{"formula": "(100)-oriented BeZn2Te3 surface", "sg": "#44", "case": "10.4-Å-thick slab", "xc": "HSE", "calculated band gap [eV]": 2.6}
{"formula": "SrInSn4", "sg": "Immm", "xc": "MS-PBEl", "calculated band gap [eV]": 0.0}
{"formula": "LaYAu4", "case": "(101) film, about 10 Å thick, with Pd for the outermost Au", "xc": "r²SCAN", "calculated band gap [eV]": 0.0}
{"formula": "Pt6AlIn", "sg": "Fm-3m", "xc": "SCAN+rVV10", "calculated band gap [eV]": 0.0}
{"formula": "Ca2TiPb3O10", "sg": "#2", "xc": "HSE", "calculated band gap [eV]": 1.9}
{"formula": "alpha-CuAlBr4", "xc": "r²SCAN", "calculated band gap [eV]": 2.7, "experiment": "optical gap 4.39 eV (powder, diffuse reflectance onset)"}
{"formula": "(010)-oriented InAu2SnBi surface", "sg": "#12", "case": "4.4-Å-thick slab", "xc": "GGA-PBEsol", "calculated band gap [eV]": 0.0}
{"formula": "LaYO3", "sg": "#31", "xc": "MN12-SX", "calculated band gap [eV]": 4.0}
{"formula": "Ti2TeSe6", "sg": "#12", "case": "2D slab, 1-layer", "xc": "HSE12", "calculated band gap [eV]": 1.0}
{"formula": "ScOBr", "sg": "#59", "case": "2D slab, layer count 2", "xc": "HSEsol", "calculated band gap [eV]": 4.7}
{"formula": "FeIr2Pt", "case": "(100) film, about 8 Å thick, with Co for the outermost Fe", "xc": "HSE", "calculated band gap [eV]": 0.0}
{"formula": "(001)-oriented LaIrGe surface", "sg": "#198", "case": "6.5-Å-thick slab", "xc": "HSE", "calculated band gap [eV]": 0.0, "experiment": "bulk LaIrGe (tI12 (LaPtSi), I41md): band gap 0 eV (a metal, no gap)"}